Simulation summary

Crystal  Symmetry  System  Method  Remark  Result  lab value
Y2GeO5  Cmc21, No. 36  -  PBEsol  -  mean atomic volume 13 Å³ per atom  Y2GeO5 (C2/c): volume = 14.09 Å³/atom (300 K, diffraction)
TaRh3  P63/mmc  -  HSE06  doubtful: it includes the strain energy of another functional's geometry  ΔEf -0.8 eV per atom  -
BaAl2Se2Te2  Cccm, No. 66  under uniaxial strain of -1% in the [100] direction  r2SCAN  -  energy relative to the unstrained structure 0.664 meV/atom; stress along the uniaxial loading direction (positive for tension) -0.640 GPa  -
AlBN2  P-4m2, No. 115  pressurized to 7.5 GPa  WC  -  mean atomic volume 8 Å³ per atom  -
Ag3In2Ge  P6/mmm, No. 191  -  r2SCAN  -  ρ 7.822 g/cm3; average distance from each atom to its closest neighbor 2.848 angstrom; a 5.629 angstrom; unit-cell edge length c 4.842 angstrom; mean Ag-site bond distance (CN = 10) 2.855 angstrom  -
Ta2Pb2CGe3  Pmm2  -  MACE-MPA-0 (machine-learned potential)  -  ΔEf 0.5 eV per atom  -
RbVSe2  I-4m2, No. 119  -  PBEsol  -  frequency of the lowest Γ-point optical mode (negative values denote imaginary frequencies) 70.71 cm^-1  -
Al2InGa  P4/mmm, No. 123  -  HSE06  -  calculated band gap 0.0 eV  -
SrPbF6  Fm-3m, No. 225  at the lattice parameters of SrThF6  HSE06+BSE  -  Eb (lowest direct exciton) 3.508 eV; photon energy of the first optically allowed exciton resonance 2.703 eV  -
Cd2Zn3S2Se3  R3m, No. 160  under biaxial strain of +2% in the (11-20) plane  PBEsol  -  energy relative to the unstrained structure 6.242 meV/atom; average in-plane normal stress (+ tensile, − compressive) 2.137 GPa  -
Sr3PbO4  I4mm  -  r2SCAN+rVV10  -  harmonic average of the effective mass of holes over crystal directions 0.432 mₑ; frequency of the highest optical mode at Γ in the computed cell 443.9 cm^-1  -
ScInSSe  R3m  -  SevenNet-0 (machine-learned potential)  -  mean atomic volume 25 Å³ per atom  -